DFT results

- AlCuCoHf [Pmm2]: optB86b-vdW D(E) averaged from about 0.2 eV below to about 0.2 eV above E<sub>F</sub> 0.695 states/eV per atom, Fermi velocity averaged over the Fermi surface 3.669 10⁵ m/s
- MoSeTe [P-6m2], +0.75% axial strain in the [1-100] direction: PBE+D3(BJ) (remark: without LO-TO splitting) highest-frequency Γ mode without LO–TO splitting 336 cm⁻¹
- SnHf<sub>2</sub>SiO<sub>8</sub> [I-4m2], (100) biaxial strain, ε = +3%: r2SCAN meta-GGA strain energy E<sub>s</sub> 23.03 meV/atom, average in-plane stress (tensile positive) 10.04 GPa
- hcp cadmium metal [P6<sub>3</sub>/mmc], +2.25% strain along [11-20], no Poisson relaxation: PET-MAD-S 1.6 (machine-learned potential) (remark: without LO-TO splitting) highest-frequency Γ mode without LO–TO splitting 86 cm⁻¹
- NiPdCoFe [Pmmm], (100) biaxial strain, ε = +1.5%: DFT (PBEsol) D(E) averaged from about 0.2 eV below to about 0.2 eV above E<sub>F</sub> 0.731 states/eV per atom, spin polarisation near the Fermi level -56.37 %, largest single-site spin moment (m<sub>max</sub>) 2.856 μ_B, strain energy E<sub>s</sub> 3.685 meV/atom, average in-plane stress (tensile positive) 3.354 GPa
- NbScSe<sub>2</sub>Te<sub>2</sub> [P-6m2], lattice fixed to that of YNbSe<sub>2</sub>Te<sub>2</sub>: DFT-LDA D(E) averaged from about 0.2 eV below to about 0.2 eV above E<sub>F</sub> 0.981 states/eV per atom
- lanthanum scandate [P3m1], lattice fixed to that of GdScO<sub>3</sub>: DFT (PBE) average electron effective mass 1.08 m_e
- inverse Heusler CoMn<sub>2</sub>Si: PET-OMat-S (machine-learned potential) E<sub>form</sub> -0.41 eV per atom
- EuGeN2 [P3m1], +2.4% uniaxial strain along [1-100], other dimensions held: MACE-MPA-0 (machine-learned potential) (remark: doubtful: it relaxed to a cell whose proportions differ from the given one's by over 8%) strain energy E<sub>s</sub> 3.249 meV/atom, uniaxial normal stress (compression negative) 2.531 GPa
- TlAuSe [P4/mmm], at 15 GPa: SevenNet-0 (machine-learned potential) mean atomic volume 23.7 Å³ per atom
- Ni8GeSi3 [Imm2], at 4 GPa: AM05 D(E) averaged from about 0.4 eV below to about 0.4 eV above E<sub>F</sub> 0.500 states/eV per atom
- InTlSe2 [I4/mcm], +1.5% biaxial strain in the (001) plane, other dimensions held: revPBE+D3(BJ) D(E) averaged from about 0.2 eV below to about 0.2 eV above E<sub>F</sub> 0.257 states/eV per atom
- BiTe [F-43m]: PET-OMat-S (machine-learned potential) (remark: doubtful: it includes the strain energy of another functional's geometry) E<sub>form</sub> 0.20 eV per atom; vs measured: BiTe (P-3m1): formation enthalpy -34 kJ/mol (298 K, EMF of concentration cells)
- Ga<sub>2</sub>In<sub>4</sub>As<sub>3</sub>Sb<sub>3</sub> [C2], -1.2% axial strain in the [001] direction: r2SCAN meta-GGA mean atomic volume 29.4 Å³ per atom
- Pt<sub>3</sub>Nb [Pm-3m]: DFT-LDA E<sub>form</sub> -0.55 eV per atom
- PbAg<sub>2</sub>GeS<sub>4</sub> [Ama2]: r2SCAN meta-GGA lattice parameter along the a axis 10.17 Å, unit-cell edge length b 10.38 Å, unit-cell parameter c 6.900 Å, mass density 5.686 g/cc, mean nearest-neighbour distance 2.373 Å
- NbTi<sub>4</sub>N<sub>5</sub> [I4/m]: PET-OMat-S (machine-learned potential) mean atomic volume 9.9 Å³ per atom
- BaGe [Cmcm], +2% uniaxial strain along [001]: DFT (PBEsol) first-shell Ge bond distance (max.) 2.650 Å, mean ε<sub>trans</sub> -0.414 %
- paraelectric LN: DFT (PBEsol) modulus of rigidity (Hill average) 94.97 GPa, isotropic Young's modulus in the Voigt–Reuss–Hill (VRH) scheme 235.9 GPa, c<sub>11</sub> 281.2 GPa, c<sub>12</sub> 71.08 GPa, c<sub>13</sub> 99.82 GPa; vs measured: LiNbO3 (R3c): Young's modulus 170 GPa; LiNbO3 (trigonal, R3c): shear modulus 66.2 GPa (single crystal, 293 K, Hill average of single-crystal constants, adiabatic, resonance)
- AlGa<sub>3</sub>P<sub>4</sub> [Amm2], pressurized to 6 GPa: PBE+D3 (remark: doubtful) average electron effective mass 0.43 m_e
- Ti<sub>4</sub>ZrN<sub>5</sub> [I4/m], (001) biaxial strain, ε = -1%: DFT (PBEsol) D(E) averaged from about 0.2 eV below to about 0.2 eV above E<sub>F</sub> 0.394 states/eV per atom, strain energy E<sub>s</sub> 4.491 meV/atom, average in-plane stress (tensile positive) -7.393 GPa
- anatase-type zirconium dioxide: DFT (PBE) E<sub>form</sub> -3.45 eV per atom; vs measured: ZrO2 (phase not stated): formation enthalpy -1100.6 kJ/mol, or -3.8023 eV/atom (298 K)
- NbVLi<sub>2</sub>O<sub>6</sub> [R-3]: DFT (PBEsol) average electron effective mass 0.56 m_e
- ScMgS<sub>2</sub>I [I-4m2]: DFT (PBEsol) mean atomic volume 26.2 Å³ per atom